Simulation summary

V2GaC (P63/mmc) / r²SCAN+SOC / volume 11.8 Å³/atom
AgAlPtRh (F-43m), under 15 GPa / TM / volume 14.0 Å³/atom
Au3Sb4Sr2Zr (P-4m2) / HISS / volume 26.0 Å³/atom
Au6Ga (R-3), under 5 GPa / PET-MAD-S 1.6 (machine-learned potential) / volume 16.8 Å³/atom
Ga2MgTe4 (Aem2) / DFT-r2SCAN / volume 32.5 Å³/atom
Al2HfNi2Pd2Ti (Pmn21), +1% (001) biaxial strain / DFT-PBEsol / volume 14.4 Å³/atom
Co2O6Sc (P-31m) / DFT-PBEsol / volume 9.8 Å³/atom
CoIrMo4Si2 (P-4m2) / DFT-r2SCAN / volume 14.0 Å³/atom
Sc4AsTeSeS (P2/m) / DFT-PBEsol / volume 20.1 Å³/atom
AlC2GeTi4 (P-6m2) / DFT (LDA) / volume 13.0 Å³/atom
AsCaHg (C2/m) / PBEsol+D3 / volume 23.6 Å³/atom
NaFeAlH6 (P312) / PET-MAD-S 1.6 (machine-learned potential) / volume 8.9 Å³/atom
CoPt3 (Pm-3m), uniaxial strain ∥ [001]: -0.5% / DFT-PBEsol / volume 14.0 Å³/atom; vs observed: unstrained CoPt3 (Pm-3m): volume 14.06 Å³/atom (diffraction)
dicobalt phosphide (Fm-3m) / DFT-HSE06 / volume 10.9 Å³/atom; vs observed: Co2P (Pnma): volume 10.92 Å³/atom (diffraction)
La2Ni2O5 (C2/c) / PET-OMat-S (machine-learned potential) / volume 13.1 Å³/atom
CrNbTaTiW4 (R-3m), R-3m chemical order, 0% hetero-pairs / DFT-r2SCAN / volume 15.8 Å³/atom
zirconium germanate (P4/nbm), -1% (001) biaxial strain / DFT-r2SCAN / volume 10.2 Å³/atom; vs observed: unstrained ZrGeO4 (I41/a): volume 10.41 Å³/atom (diffraction)
Co10NbW (P312), under 1.5 GPa / PET-OMat-S (machine-learned potential) / volume 11.6 Å³/atom
Ag2MgSe4Sn (I-42m) / DFT-PBEsol / volume 26.8 Å³/atom
AlAuBrI3 (P1) / rVV10 / volume 36.8 Å³/atom
LaFCl2 (R3m), +1.5% uniaxial strain along [1-100] / PBEsol+D3 (remark: doubtful: it relaxed to a cell whose proportions differ from the given one's by over 8%) / volume 22.0 Å³/atom
Si2W3 (P4/mbm), +2% (001) biaxial strain / DFT-HSE06 / volume 14.4 Å³/atom
SSeW (P3m1), P3m1 chemical order, 20% hetero-pairs / rev-vdW-DF2 / volume 19.3 Å³/atom
Cl2HNa (Pnnm), uniaxial strain ∥ [010]: +3% / DFT-PBEsol / volume 21.0 Å³/atom